Computed values

crystal  symmetry  case  functional  cell volume per atom [Å³/atom]  measured
rock-salt TeTm  Fm-3m, #225  valence configuration includes 4f  revPBE  32  volume = 27.67 Å³/atom (diffraction)